1. tetragonal MgZrCu (#129): LDA formation energy -0.10 eV per atom
2. trigonal Mn₂AlPd₉ (#164): MACE-MPA-0 (machine-learned potential) formation energy -0.38 eV per atom
3. cubic BeCd₃S₄ (#215): r2SCAN density ρ 4.450 g/cm³, mean nearest-neighbor separation 2.298 Å, unit-cell parameter a 5.615 Å, average distance from the Cd site to its 4 nearest neighbors 2.537 Å
4. orthorhombic Sr₂OI₂ (#72), +1% biaxial strain in the (100) plane: PET-OMat-S+D3(BJ) (machine-learned potential) atomic volume 31.4 Å³/atom [lab value: unstrained Sr2OI2 (Ibam): volume 31.09 Å³/atom (173 K, diffraction)]
5. rhombohedral CdNiC₂O₆ (#148), +2% biaxial strain in the (0001) plane, other dimensions held: r2SCAN largest local spin magnetic moment μ_spin 1.726 μ_B, mean in-plane stress σ_∥ (positive = tensile) 6.368 GPa
6. hexagonal LiSrAs (#194): SevenNet-l3i5+D3(BJ) (machine-learned potential) atomic volume 22.8 Å³/atom [lab value: LiSrAs (Pnma): volume 23.13 Å³/atom (295 K, diffraction)]
7. trigonal Ga₆N₅As (#157): HISS calculated direct band gap 2.776 eV
8. hexagonal ordered Mg₀.₅Zn₀.₅O (#187), at 4.5 GPa: PET-OMat-S (machine-learned potential) atomic volume 11.2 Å³/atom